[r²SCAN] NaCuPd2O6 [Cmmm]: V/N = 10.9 Å^3/atom
[r2SCAN+D4] PtIBr [P21/c]: V/N = 30.5 Å^3/atom
[r²SCAN] barium copper palladium oxide Ba2CuPdO4 [C2/m, no. 12]: V/N = 16.9 Å^3/atom
[GGA-PBE] vanadium tungsten boride VWB3 [Cmcm, no. 63]: V/N = 8.9 Å^3/atom
[r2SCAN+D4] ThPt2 intermetallic [I4/mmm, no. 139]: V/N = 20.9 Å^3/atom
[r²SCAN] SrIn4 intermetallic [P21/c, no. 14]: V/N = 29.5 Å^3/atom
[r²SCAN] PtSiS [P21]: V/N = 16.6 Å^3/atom
[GGA-PBE] CsSn2IrS6 [P-31m]: V/N = 31.1 Å^3/atom
[r²SCAN] Cs2P2S6 [Immm, no. 71]: V/N = 31.6 Å^3/atom
[r²SCAN] LuYNi2Sn [Pmmn]: V/N = 19.2 Å^3/atom
[r2SCAN+U] lanthanum cobalt oxide LaCoO3 [R-3c, no. 167], NM calculation: V/N = 11.0 Å^3/atom; vs observed: LaCoO3 (Pm-3m): volume 11.15 Å³/atom (diffraction)
[r²SCAN] CsCl-type TlBr [Pm-3m, no. 221]: V/N = 31.9 Å^3/atom; vs observed: volume 31.52 Å³/atom (diffraction)
[r²SCAN] Na2CsBP2 [I4/mmm, no. 139]: V/N = 27.4 Å^3/atom
[r²SCAN] calcium gallium nitride CaGa3N3 [R3m, no. 160]: V/N = 12.7 Å^3/atom
[r²SCAN] manganese tantalum oxide Mn4Ta2O9 [Cc, no. 9]: V/N = 11.5 Å^3/atom
[r2SCAN+rVV10] copper mercury iodide Cu2HgI4 [P-42m, no. 111]: V/N = 32.4 Å^3/atom; vs observed: volume 32.40 Å³/atom (diffraction)
[r²SCAN] NiPa2AsP [P63/mmc, no. 194]: V/N = 19.5 Å^3/atom
[r2SCAN+rVV10] IOF3 [P212121, no. 19]: V/N = 14.8 Å^3/atom
[r2SCAN+U] calcium nickel fluoride Ca2Ni3F12 [R-3, no. 148]: V/N = 12.9 Å^3/atom
[r²SCAN] hafnium rhodium silicide HfRhSi [Pnma, no. 62]: V/N = 15.6 Å^3/atom
[r2SCAN+U] lithium cobalt oxide Li2Co5O8 [C2/m, no. 12]: V/N = 8.8 Å^3/atom
[r2SCANh] GaAlS3 [Cc]: V/N = 21.9 Å^3/atom
[vdW-DF3-opt2] lithium gallium sulfide LiGaS2 [Pmc21, no. 26]: V/N = 19.9 Å^3/atom; vs observed: LiGaS2 (Pna21): volume 20.01 Å³/atom (diffraction)
[GGA-PBE] NaDyPt4 intermetallic [F-43m, no. 216]: V/N = 18.4 Å^3/atom